Crystal	Space group	System	Method	Result	experimental value
Ca2Pt3Ga	R-3m	(0001) surface	r²SCAN	γ_surf 1.10 J/m^2	-
SrLaAl4	Pmma	-	r²SCAN	atomic volume 24.6 Å^3/atom	-
CoRh3P2	P-4m2	-	r²SCAN	atomic volume 13.3 Å^3/atom	-
AcCa2Ge4Mg4	#71	-	r²SCAN	atomic volume 23.3 Å^3/atom	-
BiCa2I	#15	-	r2SCAN+rVV10	ΔHf -1.37 eV per atom	-
CoReSiTi	#216	-	r²SCAN	atomic volume 12.8 Å^3/atom	-
FeInRh2	#225	-	r²SCAN	ΔHf -0.36 eV per atom	-
Cu2HfSi2	#63	-	r²SCAN	atomic volume 14.3 Å^3/atom	-
LiAlTe2	P-4m2	-	r2SCAN+rVV10	ΔHf -0.81 eV per atom	-
orthorhombic O3SnSr	#62	-	r²SCAN	crystal density 6.37 g/cm3; ΔE vs. competing phases -39 meV per atom; atomisation energy per atom 5.20 eV per atom	density = 6.56 g/cm³ (orthorhombic, powder, X-ray density)
(0001) N2TlZr3 surface	#194	-	r2SCAN+rVV10	γ_surf 1.96 J/m^2	-
Ca2O7SrTi2	#139	-	r²SCAN	weighted surface energy of the Wulff shape 1.10 J/m^2; Wulff area fraction of the main facet family 31 %; flatness of the equilibrium crystal habit 1; Wulff shape elongation 1.06; degree of sphericity of the equilibrium crystal habit 0.89; nanoparticle formation energy (size 5 nm) -3.280 eV per atom	-
(102) Ag3Sb surface	#59	-	r²SCAN	WF 4.24 eV	-
Ni4Sb	C2/m	-	r²SCAN	ΔHf -0.05 eV per atom	-
HgO4S	#63	-	r2SCAN+rVV10	ΔHf -1.16 eV per atom	HgO4S (orthorhombic, Pmn21): formation enthalpy = -704.2 kJ/mol (298 K)
PPd6Si2	#174	-	BEEF-vdW	ΔHf -0.57 eV per atom	-
ClLaN	#12	-	r2SCAN+rVV10	atomic volume 21.6 Å^3/atom	-
Cu2P2Th	#164	-	r²SCAN	crystal density 7.75 g/cm3; atomisation energy per atom 4.98 eV per atom	-
KSbO3	R-3	-	rev-vdW-DF2	atomic volume 15.6 Å^3/atom	volume = 15.11 Å³/atom (diffraction)
Br2Cd	#166	interstitial hydrogen atom	r2SCAN+rVV10, against HSE06's band edges	depth of the defect's deepest level from the nearer band edge 0.97 eV; Hi donor level below the CBM 0.97 eV; acceptor transition level relative to the valence band maximum 3.09 eV	-
Ni3Bi2As2	P-3m1	-	r²SCAN	net spin moment 0.00 μ_B/atom	-
(211) LuPt surface	#221	-	GGA-PBE	γ_surf 1.20 J/m^2	-
ordered CsI0.5Cl0.5	#139	-	r2SCAN+rVV10	atomic volume 41.2 Å^3/atom	-
BaNa4O3	#12	-	r²SCAN	calculated direct band gap 2.61 eV	-